DFT (r2SCAN) gives rhombohedral B₁₃N₂ (at 4 gigapascals) a D(E) averaged from about 0.4 eV below to about 0.4 eV above EF of 0.177 states/eV per atom.

SevenNet-l3i5 (machine-learned potential) gives Au5CuSn6 [P-3m1] a mean atomic volume of 23.1 Å^3/atom.

DFT (LDA) gives Cu₃O₄ [I4₁/amd, #141] a D(E) averaged from about 0.4 eV below to about 0.4 eV above EF of 0.720 states/eV per atom.

PET-OMat-S (machine-learned potential) gives Ti₆BSnSi [P6̄, #174] a second-order elastic constant C44 of 95.00 GPa.

DFT-PBEsol predicts that HfTa₂NbC₄ [I4/mmm, #139] (+2.25% (110) biaxial strain) has a strain perpendicular to the (110) plane of -1.197 %.

GFN1-xTB (tight binding) predicts that bct C [I4/mmm] has a mean atomic volume of 5.9 Å^3/atom. Measurements on C (Fd-3m) find a volume of 5.67 Å³/atom (323 K, diffraction).

DFT-PBE predicts that MgZnO2 [R-3m] (R-3m order with 12% unlike pairs) has an E_f of -2.01 eV per atom.

DFT (r2SCAN) predicts that an atomically thin sheet of SbInSeTe₂ (in the SbBiSeTe₂ lattice) (remark: doubtful) has an electron affinity of 4.40 eV.

DFT-PBE gives ZrTi₂GeO₈ [P2, #3] (+1.5% [010] uniaxial strain) an energy difference ΔE with respect to the unstrained lattice of 1.265 meV per atom and a uniaxial stress σ (positive in tension) of 2.264 GPa.

DFT-PBE predicts that InSb [Pmmn] (-1% uniaxial strain along [010]) has a longest Sb bond length in the first coordination shell of 3.299 Å and an average strain perpendicular to the loading direction of 0.229 %.

optB88-vdW gives SnSi₂ [I4₁/amd, #141] (remark: doubtful) a D(E) averaged from about 0.2 eV below to about 0.2 eV above EF of 0.359 states/eV per atom.

DFT-PBEsol gives an atomically thin sheet of TaTe₂ a min. optical phonon freq. at Γ (imag. as negative) of 96.23 cm^-1.

DFT (LDA) predicts that LiCl [P63mc] (at 1 GPa) has a mean atomic volume of 18.5 Å^3/atom. Experimentally, LiCl (Fm-3m) at ambient pressure has a volume of 17.00 Å³/atom (diffraction).

DFT-PBE predicts that a sheet of VNbS4 has a total magnetic moment per atom of 0.29 μB/atom.

DFT-PBE gives TiWO₅ [Amm2, #38] a min. optical phonon freq. at Γ (imag. as negative) of -368.6 cm^-1.

DFT (r2SCAN) predicts that AgSn [P3m1, #156] has a mean atomic volume of 22.3 Å^3/atom.

DFT-PBEsol gives Cr₂VWMn₄ [R3̄m, #166] a mean atomic volume of 11.5 Å^3/atom.

DFT (r2SCAN) gives HfNbN2 [Cm] (+1% biaxial strain in the (001) plane) a mean atomic volume of 11.3 Å^3/atom.

DFT (r2SCAN) gives γ-HMnO₂ [P2₁/c, #14] (at 8 gigapascals) a largest local spin magnetic moment μ_spin of 3.643 μ_B.

hybrid DFT (HSE06) gives an atomically thin sheet of VReS₄ (-1% equibiaxial in-plane strain) an electron affinity of 4.26 eV.

optB88-vdW predicts that CuSnO2 [P4mm] (remark: doubtful: it relaxed to a cell whose proportions differ from the given one's by over 8%) has a bulk modulus B0 of 44 GPa.

GFN1-xTB (tight binding) predicts that an atomically thin sheet of MoSSe (+4.8% equibiaxial in-plane strain) has a min. optical phonon freq. at Γ (imag. as negative) of 88.58 cm^-1.

DFT-PBEsol predicts that HfVO4 [Cmmm] (+0.8% uniaxial strain along [100]) has a mean atomic volume of 11.1 Å^3/atom.

HSEsol gives BaSrHfGeO6 [F-43m] a computed Eg of 6.04 eV.

DFT-PBEsol predicts that Ga₃As₂Sb [I4̄m2, #119] (remark: doubtful) has a second-order elastic constant C44 of 43.59 GPa, a polycrystalline Poisson's ratio ν (Hill average) of 0.252, an estimated Vickers hardness (empirical correlation) of 5.304 GPa, a polycrystalline P-wave velocity of 4.422 km s⁻¹, a transverse wave speed cT in a polycrystalline solid of 2.547 km s⁻¹ and a Debye temperature from elastic wave velocities of 289.6 K.

DFT (LDA) gives ScYO₃ [P3m1, #156] a static relative permittivity of 20.0. Experiment gives ScYO3 (amorphous) a static permittivity of 17 (film).

DFT-PBE predicts that eta-AuSn₄ [Ccce, #68] (+1.6% (010) biaxial strain) has a D(E) averaged from about 0.2 eV below to about 0.2 eV above EF of 0.449 states/eV per atom and a mean in-plane stress (negative in compression) of 0.802 GPa.

vdW-DF2 predicts that PbFCl-type CaFCl has a min. optical phonon freq. at Γ (imag. as negative) of 130.3 cm^-1.

rSCAN predicts that Ta₂NbC₃ [I4/mmm, #139] has a D(E) averaged from about 0.2 eV below to about 0.2 eV above EF of 0.267 states/eV per atom.

PET-MAD-S 1.6 (machine-learned potential) predicts that TlGaAlSb₃ [P3m1, #156] has a G_VRH of 21.82 GPa, a VRH-averaged elastic modulus E of 56.44 GPa, a second-order elastic constant C11 of 77.33 GPa, a second-order elastic constant C12 of 29.88 GPa, a second-order elastic constant C13 of 26.29 GPa and a second-order elastic constant C33 of 90.47 GPa.

PET-OMAD-S+D3(BJ) (machine-learned potential) predicts that HfPtSe₄ [P2/m, #10] (+1% (100) biaxial strain) has a mean atomic volume of 20.9 Å^3/atom.

DFT-PBEsol predicts that Ti₂Ag [I4/mmm, #139] (-1% (001) biaxial strain) has a strain perpendicular to the (001) plane of 1.429 %.